First-principles data

We ran PET-OMat-S (machine-learned potential) on orthorhombic Co6Ti2ZrSc3 in Cmmm and found that its ΔHf is -0.37 eV atom⁻¹.
When orthorhombic Sn2PbSrO6 in Imm2 is calculated with DFT-PBEsol, the average volume per atom is 13.4 Å3/atom.
When orthorhombic MgSO4 in Cmcm is calculated with DFT-r2SCAN (remark: without LO-TO splitting), the highest Γ-point phonon frequency is 1244 cm-1. Experimentally, MgSO4 (Pnma) has a highest zone-centre phonon of 1256 cm⁻¹ (powder, Raman spectroscopy).
We ran HISS+SOC on monoclinic Cu2Pt2AsPS4 in Cm (at 8 GPa) and found that its calculated minimum direct energy gap is 1.869 eV.
We ran DFT-PBEsol on orthorhombic InSc2YN4 in Cmmm (+0.5% biaxial strain in the (001) plane) and found that its wavenumber of the lowest-lying optical phonon at the Brillouin zone centre (negative if imaginary) is 110.9 cm-1.
When cubic Mg2GeO4 in Fd-3m (+3% uniaxial strain along [001], other dimensions held) is calculated with rigid-ion Morse (force field), the strain energy Es is 6.891 meV/atom and the σ (uniaxial, tension positive) is 6.771 GPa.
When rhombohedral PtMnO3 in R-3 is calculated with CHGNet 0.3.0 (machine-learned potential) (remark: without LO-TO splitting), the highest Γ-point phonon frequency is 537 cm-1.
We ran DFT-HSE06 on ZrIrCu in Cmcm and found that its average volume per atom is 16.4 Å3/atom.
When monoclinic InCa2SbO6 in C2/m is calculated with r2SCAN+D3(BJ)-ATM, the calculated minimum direct energy gap is 3.126 eV. Experimentally, InCa2SbO6 (P21/c) has a band gap of 4.5 eV (powder, diffuse reflectance).
We ran DFT-PBEsol on trigonal Zn5Ca3O8 in P3m1 and found that its Debye temperature (elastic) is 325.3 K.
We ran DFT-r2SCAN on tetragonal GaCuMg in I4mm and found that its product of resistivity and electron mean free path in the ab plane is 9.550 10⁻¹⁶ Ω m² and its c-axis resistivity–mean free path product is 9.839 10⁻¹⁶ Ω m².
We ran DFT (LDA) on tetragonal FeTi4S4 in I4/m and found that its magnetic moment is 0.21 μB per atom.